Computed values

When B5AlSb6 (Cm, no. 8) is calculated with PBEsol (remark: doubtful: the gap is so narrow that the bands may be crossed or inverted), the computed minimum vertical band gap is 0.386 eV.
When SnZrS4 (P-3m1, no. 164) (on the lattice of TiSnS4) is calculated with r²SCAN, the computed minimum vertical band gap is 1.574 eV.
We ran PBEsol on Zn3SSe2 (Cmc2_1, no. 36) (-1.5% biaxial strain in the (100) plane) and found that its computed minimum vertical band gap is 1.603 eV.
We ran AM05 on Ca2AuN (Fm-3m) and found that its computed minimum vertical band gap is 0.483 eV.
When HfTiPb2O6 (P4mm, no. 99) is calculated with PBE, the computed minimum vertical band gap is 1.963 eV.
We ran r²SCAN on ZnSnO2 (Imma) (at 6 GPa) and found that its computed minimum vertical band gap is 1.442 eV.
When molybdenum sulfoselenide (P-3m1, no. 164) (+2.4% biaxial strain in the (0001) plane) is calculated with GLLB-SC, the computed minimum vertical band gap is 1.542 eV.
We ran HSE06@PBE on Al5P4As (I-4) and found that its computed minimum vertical band gap is 2.669 eV.
We ran r²SCAN on Al2InGa2N5 (R3m, no. 160) and found that its computed minimum vertical band gap is 3.138 eV.
In the lab, MoWS2Se2 (alloy, P63/mmc) shows an optical gap of 1.74 eV (nanostructure, UV-Vis absorbance). When MoWS2Se2 (P-6m2, no. 187) (-4.5% biaxial strain in the (0001) plane) is calculated with HSE06@PBE, the computed minimum vertical band gap is 1.796 eV.
We ran MS2 on Lu2YLaO6 (P4/mmm, no. 123) and found that its computed minimum vertical band gap is 1.311 eV.
In the lab, CuGaSe2 (I-42d) shows a band gap of 1.65 eV (chalcopyrite, direct). We ran HSE06 on chalcopyrite CGSe (I-42d, no. 122) and found that its computed minimum vertical band gap is 1.359 eV.
Experiment gives unstrained CaF2 (Fm-3m) a smallest direct gap of 12.1 eV (far-UV reflectance). We ran GW (G₀W₀@LDA) on fluorite calcium difluoride (-2% biaxial strain in the (001) plane) and found that its computed minimum vertical band gap is 11.41 eV.
We ran LDA on Mo2W2Se7Te (P3m1, no. 156) (+3% biaxial strain in the (0001) plane) and found that its computed minimum vertical band gap is 0.970 eV.
We ran PBEsol on a two-dimensional (2D) nanosheet of ScSbSeTe2 (-1.2% biaxial strain in its plane) and found that its computed minimum vertical band gap is 0.913 eV.
When Cu2CaO4 (I4_1/a, no. 88) (-3% biaxial strain in the (001) plane) is calculated with PBEsol, the computed minimum vertical band gap is 0.782 eV.
We ran HSE06 on Al5AgS8 (F-43m, no. 216) and found that its computed minimum vertical band gap is 2.321 eV.
We ran PBEsol on MoWS3Se (P3m1, no. 156) and found that its computed minimum vertical band gap is 1.145 eV.
When GeSi5C6 (P3m1, no. 156) is calculated with PBEsol, the computed minimum vertical band gap is 3.006 eV.
We ran PBEsol on YSc6InN8 (C2/m) (at 3 GPa) and found that its computed minimum vertical band gap is 0.278 eV.
When Si3N4 (Fd-3m) is measured, the band gap is 4.85 eV (powder, soft X-ray emission and absorption). When β-trisilicon tetranitride (started as P63/m) is calculated with RPBE, the computed minimum vertical band gap is 4.547 eV.
When Mg2GeSiO6 (R3, no. 146) (-1.2% biaxial strain in the (0001) plane) is calculated with PBE+D3(BJ), the computed minimum vertical band gap is 5.048 eV.
When GeSi7 (Pm, no. 6) (+2.4% uniaxial strain along [001]) is calculated with PBEsol (remark: doubtful: the gap is so narrow that the bands may be crossed or inverted), the computed minimum vertical band gap is 0.467 eV.
We ran HSE06@PBE on Sr2AlSbO6 (Fm-3m) and found that its computed minimum vertical band gap is 3.644 eV.
When BiAgO2 (C2/m, no. 12) is calculated with r2SCAN+D3(BJ), the computed minimum vertical band gap is 2.247 eV.
We ran HSE06@PBE on K2NiF4-type calcium orthosilicate (I4/mmm, no. 139) (+2% biaxial strain in the (110) plane, other dimensions held) and found that its computed minimum vertical band gap is 7.033 eV.
In the lab, CdTe (P63mc) shows a band gap of 1.47 eV (film, UV-Vis absorption). We ran GW (G₀W₀@PBE) on wurtzite cadmium(II) telluride and found that its computed minimum vertical band gap is 1.446 eV.
We ran HSEsol on lead zirconium oxide (Pm-3m, no. 221) (at 20 GPa) and found that its computed minimum vertical band gap is 3.382 eV.
We ran HSE06@PBE on CdHgCs4Te2 (R-3m, no. 166) (-2% biaxial strain in the (0001) plane) and found that its computed minimum vertical band gap is 2.367 eV.
When Li5PS4Cl2 (Amm2, no. 38) (+1% biaxial strain in the (001) plane, other dimensions held) is calculated with HSE06@PBE, the computed minimum vertical band gap is 4.030 eV.
When Sn3HfS8 (C2/m, no. 12) (+1.5% biaxial strain in the (100) plane) is calculated with r2SCAN+D3(BJ), the computed minimum vertical band gap is 1.212 eV.
We ran r2SCAN+rVV10 on AlBN2 (Amm2, no. 38) (at 2 GPa) and found that its computed minimum vertical band gap is 3.322 eV.